Simulation summary

- GaInS₃ [P6₁]: r2SCAN meta-GGA lattice constant a 6.769 Å, lattice constant c 18.06 Å, density 3.903 g/cm³, mean distance to the nearest neighbour 2.313 Å; vs experiment: a = 6.6, c = 17.9 Å (hexagonal, single crystal, 100 K, single-crystal X-ray diffraction)
- WNb₂Hf₂C₅ [R3m], ε_biax = -0.8% in the (0001) plane: r2SCAN meta-GGA density of states within about 0.2 eV of the Fermi level 0.255 states/eV per atom, energy relative to the unstrained cell 2.876 meV/atom, mean in-plane stress, positive in tension -5.053 GPa
- HfCrRuAl [F-43m], spins tetrahedral: GGA-PBEsol net moment 0.00 μB/atom
- rock-salt HgO: rev-vdW-DF2 density of states within about 0.2 eV of the Fermi level 0.403 states/eV per atom, mean Fermi velocity 3.042 10⁵ m/s, shear modulus (Hill average) 12.82 GPa, Young's modulus (Hill average) 37.17 GPa, Poisson's ratio (Hill average) 0.450, longitudinal speed of sound in a polycrystal 3.391 km/s
- C9H10P2 [P21]: HSE06+D3 calculated band gap 4.09 eV
- CuMg₂O₂Cl₂ [I4/mmm]: LAK (remark: doubtful: it includes the strain energy of another functional's geometry) energy of formation -1.66 eV/atom
- C₂₀H₁₇ClN₂O₄ [P1], under 1.5 GPa: r2SCAN+D3(BJ) calculated smallest direct gap 3.274 eV
- C10H10F6IN2P [C2/m], -1% biaxial strain in the (100) plane: rVV10 energy relative to the unstrained cell 0.104 meV/atom, mean in-plane stress, positive in tension -0.144 GPa
- Sn₂Nb₅V [P4̄m2]: GGA-PBEsol density of states within about 0.2 eV of the Fermi level 1.483 states/eV per atom
- LiBC₄N₄ [P4̄3m]: r2SCAN meta-GGA mean electron mass 2.38 m_e
- monoclinic Ga₂S₃ [Cc], [001], [010] shear strain component = +1.12%: GLLB-SC calculated smallest direct gap 3.418 eV; vs experiment: unstrained Ga2S3 (Cc): band gap 3.2 eV
- Y₂PrMg₅ [I4/mmm]: SOGGA (remark: doubtful: it includes the strain energy of another functional's geometry) energy of formation -0.03 eV/atom
- Bi₂NiLa [P4/nmm]: GGA-PBEsol (remark: without LO-TO splitting) top optical phonon 162 cm-1
- SnLu₂O [P4/nmm], +3% [110] uniaxial strain: GGA-PBEsol density of states within about 0.2 eV of the Fermi level 0.165 states/eV per atom, energy relative to the unstrained cell 10.41 meV/atom, uniaxial stress, positive in tension 5.537 GPa
- ordered Cd₀.₅Zn₀.₅Se₀.₅Te₀.₅ [Pmm2]: GGA-PBEsol hole mass (harmonic mean over directions) 0.147 m_e, shear modulus (Hill average) 19.40 GPa, Young's modulus (Hill average) 51.74 GPa, Poisson's ratio (Hill average) 0.333, longitudinal speed of sound in a polycrystal 3.678 km/s
- PtSn₂VSe₈ [P3m1], -0.8% [0001] uniaxial strain: rVV10 volume 24.2 Å³/atom